Relaxed structures from a DFT study of interstitial C in ZrSiO4 (I41/amd)

They can include metastable forms and reference structures, such as a clean host or a free molecule. Learned potentials proposed many of the starting structures, and made any amorphous part.

A periodic cell (CO64Si16Zr16, charge +2), relaxed in r2SCAN with forces of up to 0.14 eV/Å left:
97
Lattice="6.6226 -6.6226 5.988 6.6226 6.6226 5.988 -6.6226 -6.6226 5.988" pbc="T T T"
O 1.242 -1.714 2.591
Zr 3.299 1.657 3.739
Si 0.188 -1.536 3.777
O 3.344 -2.881 4.149
O 3.309 -0.443 4.147
O -0.097 -2.805 4.706
O 0.152 -0.343 4.842
Zr -0.022 -4.944 5.221
Si 3.341 -1.664 5.223
O 4.54 -4.963 5.644
O 4.543 1.633 5.647
O -4.579 -5.001 5.669
O 2.087 -4.973 5.67
O -2.124 -4.949 5.654
O 2.104 1.693 5.678
O 2.104 -1.682 6.266
O 4.558 -1.662 6.303
Zr 6.754 4.659 6.475
Si -3.345 -4.974 6.732
Si 3.323 -4.945 6.724
Zr 6.642 -1.706 6.74
Zr 0.01 -1.633 6.71
Si 3.33 1.665 6.733
O 6.377 -6.55 6.873
O -0.017 -6.171 7.124
O 6.564 -3.882 7.141
O -0.012 -3.735 7.115
O 6.633 0.365 7.158
O 6.566 2.789 7.154
O -3.354 -6.197 7.803
O 3.471 -6.162 7.812
O -3.334 -3.758 7.808
O 3.304 -3.74 7.805
O 3.315 0.444 7.799
O 3.353 2.889 7.811
C 5.968 -6.436 8.039
Zr -3.261 -8.292 8.221
Zr 3.235 -8.272 8.224
Si -0.018 -4.955 8.195
Zr 3.332 -1.651 8.203
Si 6.613 1.571 8.238
Si 6.458 -4.697 8.508
O -1.2 -8.281 8.644
O 1.227 -8.28 8.648
O 5.576 -7.605 8.629
O -1.209 -1.7 8.601
O 1.243 -1.686 8.563
O 7.854 -1.695 8.645
O 5.433 -1.708 8.674
O -1.23 -4.995 9.278
O 1.209 -5.015 9.26
O 5.394 1.621 9.297
O 7.827 1.657 9.307
O 7.793 -4.883 9.363
O 5.318 -4.458 9.584
Si 0.033 -1.698 9.62
Si 0.003 -8.32 9.721
Si 6.658 -1.631 9.744
Zr 9.917 1.642 9.737
Zr 3.317 1.654 9.722
Zr 3.258 -4.917 9.78
O 3.404 -9.455 10.101
O 3.295 -7.04 10.13
O 3.233 -2.847 10.145
O 3.353 -0.419 10.126
O 9.961 -2.885 10.159
O 9.997 -0.452 10.172
O 0.058 -2.968 10.668
O 0.066 -0.5 10.683
O 0.01 -9.536 10.791
O 0.015 -7.114 10.798
O 6.633 -0.386 10.779
O 6.752 -2.792 10.882
Zr -0.013 -11.604 11.138
Si 3.33 -8.258 11.212
Zr -0.028 -5.092 11.175
Si 9.992 -1.675 11.241
Si 3.358 -1.631 11.195
Zr 6.619 -4.874 11.352
O 2.047 -4.958 11.659
O 4.501 -5.034 11.721
O 2.097 -8.326 12.268
O 4.544 -8.221 12.281
O 11.21 -1.765 12.329
O 4.564 -1.661 12.276
O 2.135 -1.638 12.263
O 8.769 -1.597 12.325
Zr 6.644 -1.609 12.706
Si 3.264 -4.991 12.75
O 6.631 -6.175 13.173
O 6.62 -3.718 13.184
O 3.23 -6.203 13.827
O 3.281 -3.754 13.798
Zr 3.326 -8.292 14.217
Si 6.621 -4.958 14.23
O 5.397 -4.975 15.287
O 7.849 -4.934 15.286

A periodic cell (CO64Si16Zr16, charge +4), relaxed in r2SCAN with forces of up to 0.35 eV/Å left:
97
Lattice="6.6226 -6.6226 5.988 6.6226 6.6226 5.988 -6.6226 -6.6226 5.988" pbc="T T T"
C 1.465 0.187 2.241
O -1.102 -1.634 2.583
O 1.345 -1.091 2.778
Si -0.064 -1.559 3.797
Zr 3.461 1.726 3.88
O 3.311 -2.86 4.149
O 3.431 -0.403 4.122
O 0.119 -2.84 4.728
O -0.108 -0.372 4.861
Zr 0.008 -4.976 5.239
Si 3.337 -1.617 5.223
O -4.595 -4.855 5.614
O 2.089 1.651 5.632
O -2.129 -5.089 5.747
O 2.115 -4.975 5.657
O 4.589 -5.039 5.722
O 4.548 1.71 5.705
O 4.543 -1.653 6.307
O 2.097 -1.591 6.275
Zr 6.551 4.817 6.595
Si 3.321 -4.977 6.748
Si -3.41 -4.906 6.68
Zr 6.619 -1.6 6.728
Zr 0.02 -1.657 6.758
Si 3.286 1.663 6.752
O 0.034 -6.184 7.145
O 6.589 -3.754 7.111
O -0.009 -3.747 7.126
O 6.602 0.449 7.159
O 6.679 2.878 7.195
O 6.985 -6.249 7.354
O -3.879 -6.316 7.689
O 3.339 -6.188 7.834
O 3.318 -3.75 7.808
O 3.306 0.443 7.817
O 3.296 2.885 7.809
O -3.332 -3.868 7.894
Zr -3.132 -8.459 8.232
Zr 3.315 -8.281 8.25
Si 0.015 -4.96 8.206
Si 6.489 -4.834 8.231
Zr 3.312 -1.658 8.232
Si 6.614 1.64 8.258
O -1.163 -8.239 8.629
O 1.212 -1.653 8.646
O 7.842 -1.685 8.629
O 1.255 -8.263 8.652
O 5.404 -1.662 8.655
O -1.231 -1.642 8.654
O 7.906 -5.334 9.105
O -1.224 -5.025 9.269
O 1.207 -4.946 9.304
O 7.838 1.621 9.319
O 5.402 1.662 9.338
O 5.411 -4.934 9.353
Si 0.049 -8.244 9.722
Zr 3.256 -4.964 9.734
Si 6.631 -1.666 9.715
Si -0.008 -1.633 9.71
Zr 3.31 1.635 9.706
Zr 9.902 1.606 9.756
O 3.379 -9.512 10.139
O 9.925 -0.442 10.141
O 3.359 -7.069 10.164
O 3.311 -2.889 10.156
O 9.918 -2.87 10.168
O 3.245 -0.442 10.19
O 6.691 -2.934 10.743
O -0.016 -9.469 10.774
O 0.025 -7.038 10.799
O -0.056 -2.894 10.759
O 6.63 -0.461 10.806
O 0.004 -0.437 10.831
Zr -0.02 -11.512 11.089
Si 3.335 -8.303 11.226
Zr 0.028 -4.997 11.224
Si 3.271 -1.683 11.24
Si 9.914 -1.637 11.225
Zr 6.542 -4.948 11.364
O 2.069 -4.992 11.652
O 4.5 -4.955 11.677
O 2.102 -8.328 12.289
O 4.545 -8.345 12.312
O 2.058 -1.782 12.341
O 4.514 -1.656 12.314
O 8.72 -1.648 12.31
O 11.147 -1.642 12.283
Si 3.275 -5.019 12.73
Zr 6.671 -1.624 12.697
O 6.595 -6.17 13.171
O 6.583 -3.723 13.152
O 3.293 -6.225 13.801
O 3.272 -3.806 13.823
Zr 3.313 -8.284 14.202
Si 6.598 -4.944 14.221
O 5.377 -4.93 15.288
O 7.825 -4.941 15.269

A periodic cell (CO64Si16Zr16), relaxed in r2SCAN with forces of up to 0.38 eV/Å left:
97
Lattice="6.6226 -6.6226 5.988 6.6226 6.6226 5.988 -6.6226 -6.6226 5.988" pbc="T T T"
C 0.326 0.303 1.492
O 1.265 -1.842 2.725
O -1.203 -1.679 2.68
Si 0.023 -1.672 3.744
Zr 3.369 1.671 3.772
O 3.341 -2.859 4.145
O 3.304 -0.418 4.17
O 0.062 -0.405 4.768
O -0.037 -2.86 4.85
Si 3.327 -1.649 5.227
Zr -0.014 -4.946 5.252
O 4.481 -4.83 5.568
O -4.609 -5.004 5.71
O -2.136 -4.977 5.659
O 2.071 -4.951 5.669
O 2.126 1.652 5.707
O 4.564 1.656 5.676
O 2.111 -1.668 6.302
O 4.552 -1.64 6.296
Si -3.347 -4.969 6.744
Si 3.318 -4.946 6.709
Zr 0.016 -1.643 6.725
Zr 6.636 -1.618 6.722
Zr 6.625 4.905 6.711
Si 3.35 1.653 6.758
O 5.794 -6.337 6.923
O 6.616 -3.722 7.112
O 6.637 2.837 7.138
O -0.008 -6.16 7.156
O -0.003 -3.727 7.167
O 6.639 0.428 7.173
O -3.343 -6.17 7.838
O 3.331 -6.182 7.77
O -3.299 -3.731 7.788
O 3.349 -3.746 7.802
O 3.348 0.429 7.823
O 3.317 2.862 7.84
Zr -3.321 -8.28 8.224
Zr 3.326 -8.287 8.214
Si 0.027 -4.946 8.233
Zr 3.328 -1.659 8.226
Si 6.622 1.651 8.238
Si 6.765 -4.721 8.363
O -1.215 -8.246 8.65
O 1.233 -8.242 8.643
O 1.243 -1.661 8.626
O -1.199 -1.625 8.645
O 7.852 -1.655 8.664
O 5.418 -1.646 8.652
O -1.185 -4.953 9.311
O 1.259 -4.964 9.287
O 5.475 -4.863 9.333
O 5.399 1.67 9.307
O 7.834 1.67 9.315
O 7.934 -4.644 9.455
Si 0.012 -8.236 9.706
Zr 3.352 -4.964 9.711
Si 0.033 -1.634 9.707
Si 6.628 -1.624 9.735
Zr 3.314 1.649 9.735
Zr 9.91 1.676 9.71
O 3.343 -7.054 10.133
O 3.342 -2.879 10.142
O 9.964 -2.858 10.125
O 3.296 -9.502 10.168
O 3.302 -0.44 10.153
O 9.962 -0.421 10.174
O 0.016 -9.468 10.764
O 0.017 -7.034 10.796
O 0.035 -2.875 10.754
O 6.593 -2.82 10.836
O 0.07 -0.398 10.751
O 6.623 -0.395 10.791
Zr -0.049 -11.523 11.118
Si 3.324 -8.265 11.219
Zr 0.036 -4.95 11.22
Si 3.324 -1.665 11.224
Si 9.93 -1.666 11.222
Zr 6.659 -4.926 11.26
O 2.12 -4.971 11.633
O 4.557 -4.982 11.648
O 2.101 -8.259 12.291
O 4.545 -8.245 12.29
O 11.114 -1.817 12.304
O 2.12 -1.713 12.299
O 4.543 -1.627 12.295
O 8.697 -1.642 12.28
Si 3.333 -4.972 12.713
Zr 6.622 -1.621 12.718
O 6.652 -6.175 13.138
O 6.633 -3.724 13.144
O 3.306 -6.186 13.794
O 3.344 -3.755 13.785
Zr 3.332 -8.271 14.22
Si 6.638 -4.952 14.197
O 5.408 -4.953 15.254
O 7.846 -4.929 15.28

A periodic cell (CO64Si16Zr16, charge -2), relaxed in r2SCAN with forces of up to 0.21 eV/Å left:
97
Lattice="6.6226 -6.6226 5.988 6.6226 6.6226 5.988 -6.6226 -6.6226 5.988" pbc="T T T"
C 0.446 0.404 1.256
O 1.268 -1.812 2.723
O -1.218 -1.651 2.692
Si 0.024 -1.651 3.731
Zr 3.343 1.682 3.759
O 3.314 -2.821 4.123
O 3.305 -0.396 4.169
O -0.03 -2.854 4.837
O 0.068 -0.412 4.789
Zr 0.008 -4.953 5.23
Si 3.326 -1.632 5.22
O -4.448 -4.819 5.607
O 4.428 -4.702 5.554
O -2.05 -4.987 5.681
O 2.056 -4.95 5.676
O 2.119 1.667 5.709
O 4.55 1.662 5.669
O 2.111 -1.662 6.293
O 4.539 -1.62 6.3
Si -3.292 -4.937 6.728
Si 3.314 -4.928 6.71
Zr 6.635 -1.657 6.724
Zr 0.018 -1.649 6.713
Zr 6.603 5.051 6.719
O 5.647 -6.279 6.818
Si 3.344 1.662 6.757
O 6.638 2.863 7.138
O 0.015 -6.186 7.174
O 0.007 -3.744 7.164
O 6.565 -3.662 7.248
O 6.644 0.43 7.169
O -3.334 -6.154 7.808
O 3.239 -6.164 7.777
O -3.266 -3.72 7.803
O 3.34 -3.735 7.819
O 3.348 0.431 7.81
O 3.315 2.87 7.836
Zr -3.34 -8.27 8.21
Zr 3.334 -8.267 8.213
Si 0.026 -4.964 8.236
Zr 3.336 -1.646 8.229
Si 6.634 1.67 8.224
Si 6.746 -4.885 8.321
O -1.201 -1.664 8.623
O 1.248 -1.708 8.605
O -1.215 -8.276 8.669
O 1.23 -8.294 8.666
O 5.409 -1.607 8.671
O 7.859 -1.64 8.682
O -1.2 -4.972 9.3
O 1.248 -4.957 9.301
O 5.462 -4.947 9.349
O 5.411 1.669 9.298
O 7.849 1.672 9.303
O 7.905 -4.698 9.449
Si 0.008 -8.301 9.745
Zr 3.357 -4.958 9.71
Si 0.032 -1.696 9.684
Si 6.627 -1.629 9.741
Zr 3.299 1.678 9.743
Zr 9.957 1.702 9.722
O 3.354 -9.463 10.138
O 3.318 -7.034 10.145
O 3.363 -2.872 10.145
O 9.94 -2.854 10.124
O 3.297 -0.433 10.16
O 9.965 -0.417 10.184
O 0.01 -2.919 10.733
O 0.09 -0.467 10.699
O 0.011 -9.498 10.831
O 0.018 -7.05 10.79
O 6.582 -2.83 10.837
O 6.637 -0.406 10.803
Si 3.327 -8.255 11.216
Zr 0.03 -4.951 11.238
Si 3.327 -1.658 11.226
Si 9.915 -1.665 11.224
Zr 6.651 -4.935 11.26
Zr 0.003 -11.693 11.385
O 2.122 -4.96 11.636
O 4.553 -4.979 11.662
O 2.113 -8.269 12.295
O 4.547 -8.237 12.283
O 11.088 -1.831 12.305
O 2.133 -1.75 12.296
O 4.551 -1.613 12.295
O 8.68 -1.649 12.279
Si 3.328 -4.967 12.722
Zr 6.618 -1.646 12.744
O 6.66 -6.193 13.142
O 6.625 -3.751 13.165
O 3.288 -6.193 13.781
O 3.349 -3.747 13.785
Zr 3.325 -8.258 14.221
Si 6.63 -4.983 14.242
O 5.37 -5.024 15.235
O 7.866 -4.972 15.275

A periodic cell (CO64Si16Zr16, charge -1, atomic moments summing to 0.6 μB), relaxed in r2SCAN with forces of up to 0.42 eV/Å left:
97
Lattice="6.6226 -6.6226 5.988 6.6226 6.6226 5.988 -6.6226 -6.6226 5.988" pbc="T T T"
C 0.341 0.342 1.372
O 1.266 -1.817 2.717
O -1.214 -1.667 2.68
Si 0.022 -1.652 3.73
Zr 3.352 1.679 3.762
O 3.324 -2.837 4.131
O 3.308 -0.404 4.167
O -0.031 -2.852 4.836
O 0.058 -0.403 4.778
Zr -0.002 -4.945 5.239
Si 3.327 -1.637 5.221
O -4.519 -4.897 5.645
O 4.454 -4.734 5.57
O -2.088 -4.983 5.671
O 2.066 -4.954 5.671
O 2.119 1.664 5.706
O 4.555 1.663 5.672
O 2.11 -1.66 6.292
O 4.545 -1.629 6.298
Si -3.317 -4.95 6.734
Si 3.314 -4.934 6.714
Zr 0.019 -1.646 6.716
Zr 6.637 -1.635 6.72
Zr 6.612 4.964 6.705
O 5.698 -6.337 6.825
Si 3.344 1.66 6.757
O 6.64 2.847 7.137
O 0.007 -6.173 7.164
O 0.004 -3.734 7.163
O 6.596 -3.691 7.168
O 6.638 0.429 7.17
O -3.344 -6.161 7.819
O 3.282 -6.171 7.778
O -3.279 -3.724 7.795
O 3.332 -3.738 7.814
O 3.346 0.432 7.815
O 3.305 2.864 7.843
Zr -3.329 -8.271 8.216
Zr 3.332 -8.279 8.214
Si 0.025 -4.954 8.233
Zr 3.334 -1.65 8.226
Si 6.629 1.66 8.231
Si 6.743 -4.802 8.338
O 1.25 -1.69 8.609
O -1.194 -1.641 8.64
O -1.215 -8.26 8.66
O 1.234 -8.274 8.659
O 5.418 -1.635 8.661
O 7.859 -1.643 8.672
O -1.196 -4.962 9.302
O 1.249 -4.961 9.298
O 5.457 -4.881 9.341
O 5.407 1.67 9.302
O 7.844 1.669 9.307
O 7.914 -4.685 9.44
Si 0.009 -8.278 9.727
Zr 3.35 -4.958 9.715
Si 0.044 -1.668 9.694
Si 6.632 -1.628 9.739
Zr 3.309 1.665 9.742
Zr 9.931 1.69 9.724
O 3.333 -7.042 10.141
O 3.351 -2.873 10.146
O 9.939 -2.854 10.121
O 3.333 -9.481 10.154
O 3.304 -0.435 10.156
O 9.977 -0.416 10.189
O 0.027 -2.899 10.743
O 0.125 -0.434 10.72
O 0.007 -9.496 10.797
O 0.018 -7.05 10.794
O 6.598 -2.826 10.84
O 6.629 -0.4 10.795
Zr -0.028 -11.613 11.243
Si 3.328 -8.258 11.219
Zr 0.03 -4.954 11.226
Si 3.327 -1.659 11.226
Si 9.923 -1.669 11.225
Zr 6.652 -4.93 11.262
O 2.119 -4.966 11.642
O 4.554 -4.978 11.658
O 2.108 -8.263 12.292
O 4.547 -8.24 12.291
O 11.099 -1.857 12.304
O 2.129 -1.734 12.301
O 4.55 -1.617 12.295
O 8.689 -1.638 12.282
Si 3.331 -4.969 12.722
Zr 6.622 -1.632 12.737
O 6.653 -6.182 13.146
O 6.621 -3.739 13.165
O 3.304 -6.187 13.795
O 3.357 -3.752 13.793
Zr 3.334 -8.263 14.224
Si 6.634 -4.97 14.229
O 5.405 -5 15.282
O 7.854 -4.953 15.291

A periodic cell (CO64Si16Zr16, charge +1, atomic moments summing to 0.6 μB), relaxed in r2SCAN with forces of up to 0.35 eV/Å left:
97
Lattice="6.6226 -6.6226 5.988 6.6226 6.6226 5.988 -6.6226 -6.6226 5.988" pbc="T T T"
O 1.242 -1.73 2.595
Si 0.132 -1.513 3.73
Zr 3.283 1.661 3.742
O 3.356 -2.88 4.149
O 3.304 -0.441 4.147
O -0.104 -2.783 4.7
O 0.139 -0.335 4.826
Zr -0.019 -4.93 5.21
Si 3.342 -1.662 5.22
O 4.54 1.63 5.647
O -4.555 -4.978 5.652
O -2.113 -4.958 5.659
O 4.524 -4.994 5.659
O 2.082 -4.94 5.653
O 2.106 1.689 5.694
O 2.107 -1.681 6.264
O 4.557 -1.66 6.304
Zr 6.745 4.716 6.481
Si -3.34 -4.972 6.73
Si 3.303 -4.961 6.73
Zr 6.642 -1.724 6.748
Zr 0.011 -1.629 6.687
Si 3.335 1.663 6.741
O 6.507 -6.548 6.827
O -0.002 -6.165 7.128
O -0.015 -3.734 7.109
O 6.563 2.796 7.145
O 6.582 -3.881 7.16
O 6.633 0.366 7.162
O -3.37 -6.193 7.801
O 3.298 -6.174 7.815
O -3.322 -3.753 7.802
O 3.327 -3.747 7.803
O 3.324 0.438 7.803
O 3.357 2.886 7.815
C 6.006 -6.413 8.034
Zr -3.276 -8.29 8.217
Zr 3.263 -8.256 8.22
Si -0.018 -4.949 8.199
Zr 3.337 -1.659 8.204
Si 6.613 1.584 8.23
Si 6.472 -4.761 8.508
O 1.249 -1.717 8.547
O 5.528 -7.643 8.602
O -1.211 -1.707 8.588
O -1.203 -8.28 8.654
O 1.23 -8.293 8.661
O 5.433 -1.701 8.678
O 7.855 -1.692 8.654
O -1.238 -4.996 9.272
O 1.2 -4.986 9.276
O 5.395 1.631 9.295
O 7.829 1.668 9.298
O 7.813 -4.785 9.403
O 5.336 -4.468 9.599
Si 0.036 -1.72 9.602
Si 0.003 -8.332 9.731
Si 6.657 -1.625 9.75
Zr 9.919 1.645 9.738
Zr 3.314 1.657 9.727
Zr 3.271 -4.93 9.77
O 3.407 -9.455 10.106
O 3.29 -7.034 10.146
O 3.254 -2.852 10.138
O 3.35 -0.425 10.128
O 9.968 -2.882 10.152
O 9.977 -0.451 10.168
O 0.089 -0.508 10.638
O 0.042 -2.966 10.67
O 0.001 -9.55 10.803
O 0.015 -7.118 10.804
O 6.637 -0.373 10.777
O 6.731 -2.773 10.901
Zr -0.014 -11.654 11.185
Si 3.327 -8.259 11.212
Zr -0.024 -5.08 11.18
Si 9.979 -1.674 11.236
Si 3.368 -1.64 11.194
Zr 6.62 -4.863 11.349
O 2.054 -4.958 11.659
O 4.503 -5.033 11.726
O 2.097 -8.327 12.272
O 4.54 -8.22 12.281
O 11.194 -1.753 12.314
O 2.152 -1.68 12.26
O 4.571 -1.648 12.28
O 8.757 -1.62 12.318
Zr 6.649 -1.604 12.723
Si 3.267 -4.991 12.752
O 6.632 -6.181 13.178
O 6.613 -3.721 13.196
O 3.233 -6.205 13.826
O 3.294 -3.757 13.803
Zr 3.321 -8.293 14.216
Si 6.621 -4.965 14.241
O 5.398 -4.988 15.301
O 7.851 -4.944 15.29

A periodic cell (CO64Si16Zr16, charge +3, atomic moments summing to 0.8 μB), relaxed in r2SCAN with forces of up to 0.43 eV/Å left:
97
Lattice="6.6226 -6.6226 5.988 6.6226 6.6226 5.988 -6.6226 -6.6226 5.988" pbc="T T T"
O 0.386 0.357 1.362
C 1.485 0.165 2.24
O -1.116 -1.628 2.593
O 1.356 -1.109 2.782
O 1.297 1.262 3.121
Si -0.058 -1.56 3.786
Zr 3.452 1.741 3.9
O 3.435 -0.417 4.116
O 3.306 -2.865 4.153
O 0.12 -2.84 4.723
O -0.107 -0.379 4.86
Zr 0.005 -4.973 5.238
Si 3.337 -1.618 5.221
O -4.59 -4.86 5.614
O 2.094 1.657 5.649
O 2.099 -4.974 5.664
O 4.559 -5.013 5.697
O 4.565 1.689 5.73
O -2.128 -5.089 5.752
O 4.54 -1.654 6.309
O 2.097 -1.591 6.273
Zr 6.537 4.823 6.578
Si 3.314 -4.97 6.744
Si -3.41 -4.912 6.69
Zr 6.618 -1.608 6.726
Zr 0.017 -1.649 6.751
Si 3.294 1.663 6.76
O 0.025 -6.182 7.145
O 6.597 -3.763 7.115
O -0.006 -3.743 7.128
O 6.612 0.435 7.171
O 6.666 2.867 7.19
O -3.865 -6.33 7.684
O 3.348 -6.18 7.83
O 3.316 -3.745 7.806
O 3.307 0.441 7.824
O 3.297 2.887 7.815
O -3.342 -3.854 7.883
Zr -3.131 -8.458 8.232
Zr 3.319 -8.276 8.245
Si 0.017 -4.958 8.207
Si 6.507 -4.853 8.231
Zr 3.312 -1.657 8.231
Si 6.613 1.637 8.257
O -1.16 -8.245 8.63
O 1.213 -1.653 8.64
O 7.834 -1.692 8.633
O -1.233 -1.642 8.649
O 1.258 -8.259 8.655
O 5.399 -1.661 8.657
O -1.211 -5.011 9.276
O 1.221 -4.957 9.292
O 5.418 -4.941 9.348
O 7.837 1.629 9.319
O 5.398 1.66 9.336
Si 0.052 -8.243 9.724
Zr 3.263 -4.963 9.738
Si 6.625 -1.659 9.719
Si -0.009 -1.64 9.704
Zr 3.304 1.638 9.713
Zr 9.903 1.616 9.757
O 3.377 -9.512 10.142
O 9.915 -0.427 10.142
O 3.358 -7.071 10.163
O 3.312 -2.885 10.153
O 9.912 -2.841 10.16
O 3.245 -0.443 10.19
O -0.036 -2.909 10.735
O -0.017 -9.462 10.781
O 0.028 -7.038 10.801
O 6.666 -2.903 10.768
O -0.003 -0.441 10.816
O 6.629 -0.444 10.799
Zr -0.025 -11.522 11.092
Si 3.334 -8.302 11.226
Zr 0.02 -4.989 11.226
Si 3.273 -1.683 11.242
Si 9.9 -1.622 11.225
Zr 6.555 -4.943 11.359
O 2.069 -4.995 11.651
O 4.493 -4.952 11.671
O 2.103 -8.327 12.288
O 4.545 -8.345 12.31
O 2.07 -1.785 12.344
O 4.519 -1.649 12.311
O 8.706 -1.636 12.309
O 11.12 -1.636 12.289
Si 3.274 -5.019 12.728
Zr 6.662 -1.626 12.694
O 6.6 -6.178 13.178
O 6.59 -3.72 13.159
O 3.289 -6.227 13.797
O 3.276 -3.808 13.822
Zr 3.308 -8.289 14.206
Si 6.602 -4.947 14.22
O 5.375 -4.935 15.281
O 7.832 -4.945 15.262

A periodic cell (CO64Si16Zr16), relaxed in r2SCAN with forces of up to 0.36 eV/Å left:
97
Lattice="6.6226 -6.6226 5.988 6.6226 6.6226 5.988 -6.6226 -6.6226 5.988" pbc="T T T"
O -1.267 -1.927 2.777
O 1.253 -1.872 2.766
Si -0.009 -1.706 3.779
Zr 3.315 1.671 3.76
O 3.355 -2.878 4.182
O 3.309 -0.432 4.155
O -0.016 -0.416 4.761
O 0.01 -2.886 4.894
Si 3.321 -1.647 5.237
Zr 0.004 -4.97 5.271
O 4.566 -4.961 5.639
O -4.544 -4.934 5.62
O -2.105 -4.985 5.684
O 2.118 -4.992 5.683
O 2.102 1.634 5.69
O 4.544 1.64 5.666
O 2.096 -1.635 6.295
O 4.536 -1.638 6.315
O 6.731 -6.418 6.475
Si -3.351 -4.963 6.727
Si 3.359 -4.967 6.731
Zr -0.002 -1.678 6.733
Zr 6.621 -1.662 6.728
Si 3.328 1.645 6.747
Zr 6.618 4.752 6.901
O 0.004 -3.77 7.146
O 6.621 -3.782 7.116
O 0.002 -6.186 7.171
O 6.622 0.36 7.188
O 6.627 2.734 7.159
C 6.588 -6.428 7.719
O -3.42 -6.178 7.813
O 3.425 -6.175 7.825
O -3.338 -3.748 7.804
O 3.332 -3.746 7.801
O 3.323 0.433 7.825
O 3.354 2.877 7.799
Zr -3.31 -8.293 8.236
Zr 3.311 -8.292 8.242
Si -0.002 -4.96 8.234
Zr 3.295 -1.662 8.236
Si 6.625 1.555 8.272
Si 6.602 -4.736 8.398
O -1.219 -8.243 8.638
O 1.219 -8.242 8.64
O -1.231 -1.794 8.586
O 1.223 -1.773 8.594
O 5.399 -1.682 8.676
O 7.843 -1.683 8.672
O -1.225 -4.951 9.299
O 1.218 -4.949 9.303
O 5.405 1.617 9.333
O 7.844 1.619 9.334
O 7.854 -4.758 9.405
O 5.371 -4.715 9.424
Si -0.001 -8.214 9.706
Si -0.009 -1.629 9.659
Si 6.623 -1.646 9.741
Zr 3.315 1.662 9.732
Zr 9.937 1.659 9.733
Zr 3.298 -4.948 9.757
O 3.315 -7.054 10.146
O 3.256 -9.499 10.167
O 3.267 -2.872 10.176
O 9.974 -2.875 10.183
O 3.252 -0.436 10.164
O 9.989 -0.439 10.156
O -0.036 -0.164 10.234
O 0 -9.415 10.791
O -0.003 -7.005 10.784
O -0.005 -2.774 10.822
O 6.632 -2.837 10.842
O 6.626 -0.421 10.805
Zr 0.009 -11.495 11.021
Si 3.297 -8.271 11.225
Zr -0.002 -4.952 11.209
Si 3.27 -1.65 11.246
Si 9.978 -1.646 11.245
Zr 6.618 -4.941 11.281
O 2.074 -4.984 11.657
O 4.514 -4.983 11.686
O 2.082 -8.259 12.302
O 4.523 -8.268 12.281
O 2.067 -1.677 12.34
O 4.511 -1.635 12.298
O 8.743 -1.631 12.304
O 11.189 -1.644 12.335
Si 3.288 -4.976 12.74
Zr 6.625 -1.639 12.7
O 6.626 -3.728 13.093
O 6.616 -6.188 13.158
O 3.299 -6.192 13.815
O 3.26 -3.748 13.795
Zr 3.322 -8.286 14.221
Si 6.619 -4.933 14.181
O 5.368 -4.769 15.194
O 7.874 -4.787 15.194
